Computed values

[r2SCAN+D3(BJ)] Sr4PdCuZn2 in P-6m2: calculated band gap = 0.00 eV
[r²SCAN] CoPt3 in Pm-3m, +2% biaxial strain in the (110) plane, other dimensions held (remark: doubtful: the run may have ended in a false, metastable or unconverged electronic or spin state): density of states within about 0.2 eV of the Fermi level = 1.305 states/eV per atom, mean Fermi velocity = 2.976 10⁵ m/s, spin polarisation near the Fermi level = -49.29 %, largest spin moment on one atom = 2.314 μB, energy relative to the unstrained cell = 8.970 meV/atom; vs measured: unstrained CoPt3 (Pm-3m): ordered moment = 1.64 μB (for Co, polarized neutron diffraction)
[PET-OMAD-S+D3(BJ) (machine-learned potential)] Hg6ZnCd5Se4Te8 in Fmm2: formation energy = -0.21 eV per atom
[PET-OMat-S (machine-learned potential)] Ir2LuTi2 in I4/mmm: lowest optical phonon at the zone centre (negative if imaginary) = 64.99 cm⁻¹
[GAM] Ba2CoNiSb2 in P-6m2: density of states within about 0.2 eV of the Fermi level = 1.170 states/eV per atom, spin polarisation near the Fermi level = -70.20 %, largest spin moment on one atom = 1.723 μB
[GGA-PBEsol] Fe4MnV5 in P4/mmm: formation energy = -0.20 eV per atom
[r2SCAN+rVV10] Hf5PbSe8 in C2/m, -2% biaxial strain in the (100) plane: volume = 22.5 Å³ per atom
[r²SCAN] Hf2N3Zr2 in R3m, +1.6% uniaxial strain along [0001], other dimensions held: density of states within about 0.2 eV of the Fermi level = 0.632 states/eV per atom, energy relative to the unstrained cell = 4.007 meV/atom, uniaxial stress, positive in tension = 6.128 GPa
[WC] L10 AuCu in P4/mmm, +1.6% uniaxial strain along [110] (remark: doubtful): mean Fermi velocity = 9.719 10⁵ m/s
[r²SCAN] BaSr2MgSb2O in I4mm: formation energy = -1.53 eV per atom
[vdW-DF] GaO3Y in P4mm: electron effective mass = 0.35 electron masses
[SevenNet-l3i5 (machine-learned potential)] OsPd4Sc5 in P4/mmm: shear modulus (Hill average) = 25.51 GPa, Young's modulus (Hill average) = 71.76 GPa, elastic constant C11 = 152.5 GPa, elastic constant C12 = 113.0 GPa, elastic constant C13 = 116.1 GPa, elastic constant C33 = 155.7 GPa